Calculated properties

orthorhombic ordered Mg0.4Zn0.6 (Cmce, #64)
functional: DFT (r2SCAN)
volume: 17.5 Å³ per atom

meisserite (Na5UO2(HSO4)(SO4)3·H2O)
functional: r2SCAN+rVV10
volume: 12.0 Å³ per atom
lab value: volume = 12.53 Å³/atom (293 K, diffraction)